{"compound": "Co3CuSe4S4", "space_group": "C2/m", "method": "r2SCAN+rVV10", "ρ [g cm⁻³]": 5.663, "mean nearest-neighbour distance [angstrom]": 2.274, "a-axis lattice constant [angstrom]": 9.652, "unit-cell edge length b [angstrom]": 6.899, "unit-cell parameter c [angstrom]": 7.673, "lattice angle β of the conventional cell [°]": 128.2}
{"compound": "SnClI", "space_group": "Pnma", "method": "HSE06@PBE", "calculated E_g (direct) [eV]": 3.122}
{"compound": "KBa2BiO5", "space_group": "Immm, no. 71", "system": "(010)-plane biaxial strain: -1%", "method": "r2SCAN meta-GGA", "remark": "doubtful", "m_h* (harmonic average over directions) [m_e]": 1.835}
{"compound": "SrCaOsH6", "space_group": "F-43m, no. 216", "method": "r2SCAN meta-GGA", "remark": "doubtful", "m_h* (harmonic average over directions) [m_e]": 6.782}
{"compound": "In5GaN5As", "space_group": "Cm, no. 8", "system": "(001)-plane biaxial strain: +2%", "method": "PET-MAD-S 1.6 (machine-learned potential)", "V/N [Å3/atom]": 16.8}
{"compound": "HfPtVS6", "space_group": "P312, no. 149", "system": "cell parameters taken from HfZrVS6", "method": "rev-vdW-DF2", "net magnetization [μB/atom]": 0.11}
{"compound": "niobium trisulfide-I", "space_group": "P-1, no. 2", "method": "TM", "calculated E_g [eV]": 0.43, "experiment": "band gap 1.0 eV (photoconduction edge)"}
{"compound": "Al7As3Bi4", "space_group": "R3m", "method": "SevenNet-l3i5 (machine-learned potential)", "remark": "without LO-TO splitting", "ω_max(Γ) [cm-1]": 324}
{"compound": "Cu3ClI2", "space_group": "Imm2", "method": "DFT (PBEsol)", "bulk modulus K [GPa]": 51}
{"compound": "Ti4GeC2P", "space_group": "P-6m2, no. 187", "system": "+1% [11-20] uniaxial strain", "method": "MS-B86bl", "density of states N(E) averaged over approximately E_F ± 0.2 eV [states/eV per atom]": 0.377}
{"compound": "Nb6Pt7", "space_group": "R-3m, no. 166", "method": "HSE06 hybrid DFT", "V/N [Å3/atom]": 16.5}
{"compound": "EuMgAl3", "space_group": "I-4m2, no. 119", "method": "SevenNet-0 (machine-learned potential)", "ΔE_f [eV per atom]": -0.23}